When PbNbNO2 (P4/mmm) (at 6 GPa) is calculated with mBJ, the calculated VBM–CBM gap is 0.3 eV.
We ran M05 on P2 S6 Sb1 Tl1 (P2$_1$) and found that its calculated VBM–CBM gap is 3.8 eV. In experiments on it, the band gap is 2.34 eV (powder, diffuse reflectance).